First-principles data

MoPt2 in Immm, -3% uniaxial strain along [010] | r2SCAN+SOC | calculated band gap 0.00 eV
HfSb2 (hafnium diantimonide) in #129 | TPSS | volume 24.1 Å³/atom; vs experiment: HfSb2 (Pnnm): volume = 24.00 Å³/atom (diffraction)
Be2Cd2HgS5 in #160 | PBEsol (remark: doubtful) | mean electronic relative permittivity 6.982 | mean lattice thermal conductivity at 300 K 1.511 W/(m K) | lattice thermal conductivity across the c axis at 300 K 2.063 W/(m K) | lattice thermal conductivity along the c axis at 300 K 0.406 W/(m K) | mean lattice thermal conductivity at 300 K with a single isotope of each element 1.522 W/(m K) | long-wavelength refractive index (mean over directions) 2.642
ordered Cs2CdSe0.5S1.5 in #8 | HSE06 | density 4.243 g/cm³ | mean distance to the nearest neighbour 2.986 Å | lattice constant a 15.84 Å | lattice constant b 6.848 Å | lattice constant c 7.553 Å | β of the conventional cell 117.1 °